Computed values

At the r2SCAN meta-GGA level, CdSnTe4Zn2 (I-4, no. 82) (-1.5% uniaxial strain along [001]) shows a calculated band gap of 0.55 eV.

At the HSE06 hybrid DFT level, Hg2Zn3S2Te3 (Imm2) (-1% uniaxial strain along [100]) shows a calculated band gap of 0.64 eV.

At the HSE06 hybrid DFT level, CaTe (P63/mmc) shows a calculated band gap of 2.48 eV. Experiment gives CaTe (Fm-3m) an optical gap of 4.1 eV.

According to DFT (PBEsol), CsLiNaS4Ta (I-4, no. 82) (at 2 GPa) has a calculated band gap of 2.48 eV.

According to LDA (VWN), TiNBr (R-3m) (-3% uniaxial strain along [11-20]) has a calculated band gap of 0.50 eV.

According to HISS, AgIn3La2 (P3m1, no. 156) (at 6 GPa) has a calculated band gap of 0.00 eV.

According to optB86b-vdW, Al3Ta2W (R-3m, no. 166) (on the lattice of Hf2WAl3) has a calculated band gap of 0.00 eV.

According to DFT-LDA, PdV2 (C2/m, no. 12) has a calculated band gap of 0.00 eV.

According to MS1, Si7Sn3 (I-4m2, no. 119) (-1% biaxial strain in the (001) plane) has a calculated band gap of 0.00 eV.

According to DFT-LDA, BeMn3Se4 (R3m, no. 160) (remark: not the ground state) has a calculated band gap of 0.00 eV.

According to HISS, Cu3GeLa4 (Pmm2, no. 25) has a calculated band gap of 0.00 eV.

At the HSE06 hybrid DFT level, ruthenium (+1.5% uniaxial strain along [0001]) shows a calculated band gap of 0.00 eV. As measured, unstrained Ru (hexagonal, P63/mmc) has a band gap of 0 eV (a metal, no gap).

At the DD-r2SCANH level, GeHfO8Sn2 (P2/m, no. 10) shows a calculated band gap of 4.40 eV.

At the SCAN level, CaCr2As2 (P-3m1) (remark: not the ground state) shows a calculated band gap of 0.00 eV.

At the LDA (VWN) level, PbS5Sn4 (R-3m, no. 166) shows a calculated band gap of 0.00 eV.

According to r2SCAN meta-GGA, NbO6Pb2Y (C2/m, no. 12) has a calculated band gap of 2.49 eV.